Calculated properties

compound; symmetry; system; functional; remark; result; lab value
In5P2BiSb2; R3m; -; vdW-DF3-opt1; doubtful: it includes the strain energy of another functional's geometry; formation energy -0.1 eV atom⁻¹; -
ZrCaN2; I-42d, #122; -; PET-MAD-S 1.6 (machine-learned potential); doubtful: the cell is unstable against strain in DFT; incompressibility 71 GPa; -
Ni5Au2Rh4; P-1, #2; keeping the Co2Rh4Ni5 lattice; HISS; -; "DOS within ~0.4 eV of EF 0.313 states/eV per atom; DOS spin polarization near EF -30.76 %; maximum local spin moment 1.027 Bohr magnetons"; -
Bi4Ba5; Cmce, #64; P = 2 GPa; HSE06; -; calculated minimum direct band gap 0.834 eV; -
Pt3Rh3IrFe2; Cm, #8; under biaxial strain of +0.5% in the (010) plane; r2SCAN; not the ground state; "DOS within ~0.2 eV of EF 1.042 states/eV per atom; DOS spin polarization near EF -0.86 %; maximum local spin moment 3.312 Bohr magnetons"; -
La3AsS3; P21/m; +0.8% uniaxial strain along [001]; SCAN0; -; calculated band gap 1.7 eV; -
stannite HgCu2GeS4; I-42m, #121; under biaxial strain of +2% in the (100) plane; LDA; -; average volume per atom 19 Å³/atom; unstrained HgCu2GeS4 (I-42m): volume = 19.84 Å³/atom (diffraction)
AuCd4; I4/mmm; -; HSE06; doubtful: it relaxed to a cell whose proportions differ from the given one's by over 8%; average volume per atom 21 Å³/atom; -
GaInSTe; R3m, #160; -; r2SCAN+D3(BJ); -; calculated band gap 1.0 eV; -
Rh7Cr3; C2/m, #12; -; PBEsol; not the ground state; net magnetic moment μ 0.4 Bohr magnetons per atom; -
PdCaO3; P63/mmc, #194; -; HSE06; -; electron effective mass 0.87 m0; -
6R-TaS2; R3m, #160; +3.6% shear deformation between [11-20] and [0001]; rev-vdW-DF2; -; "DOS within ~0.2 eV of EF 0.577 states/eV per atom; E(ε) − E(0) 1.320 meV per atom; shear stress 0.617 GPa"; -
Pb8Te3SeH8; C2/m, #12; -; PET-OMat-S (machine-learned potential); -; frequency of the lowest Γ-point optical mode (negative values denote imaginary frequencies) -72.19 cm-1; -
C6H16Al2Cl4N2; P-1, #2; P = 0.5 GPa; r2SCAN+D3(BJ); -; electron effective mass 0.94 m0; -
CrNi3Al2; Cmmm; spins parallel; LDA; -; maximum local spin moment 2.235 Bohr magnetons; -
Cd4Pb4Se2Te3S3; Pm, #6; -; PBEsol; -; "theoretical density 7.087 g/cm^3; average nearest-neighbor distance 2.728 Å; unit cell dimension a 7.364 Å; b-axis length 4.262 Å; cell parameter along the c axis 14.52 Å; lattice parameter β (conventional cell) 99.91 °"; -
CdK2Rb2P2; R-3m, #166; -; M06-2X; -; calculated band gap 2.7 eV; -
MgK2I4; Cmmm, #65; -; PET-OMAD-S+D3(BJ) (machine-learned potential); -; "Hill shear modulus 10.68 GPa; Hill Young's modulus EH 25.07 GPa; Poisson's ratio (Hill) 0.174; longitudinal sound velocity vl (polycrystalline) 2.784 km s⁻¹; speed of sound (shear waves, polycrystal) 1.749 km s⁻¹; Debye temperature from elastic constants 165.6 K"; -
In2Pt12ZrHf; I4/mmm, #139; -; r2SCAN; -; incompressibility 229 GPa; -
ordered MgSe0.8Te0.2; R3m, #160; -; PET-MAD-S 1.6 (machine-learned potential); -; formation energy -1.4 eV atom⁻¹; -
AlNi2Pt3; Cmmm, #65; -; PBEsol; -; incompressibility 235 GPa; -
Ni2RuW5; P-4m2, #115; -; PBEsol; -; formation energy 0.1 eV atom⁻¹; -
Zn8AuAg3Ti4; I4/mmm, #139; -; PBEsol; -; average volume per atom 15 Å³/atom; -
LiSc2CSn; P4/mmm, #123; -; vdW-DF; -; DOS within ~0.2 eV of EF 0.408 states/eV per atom; -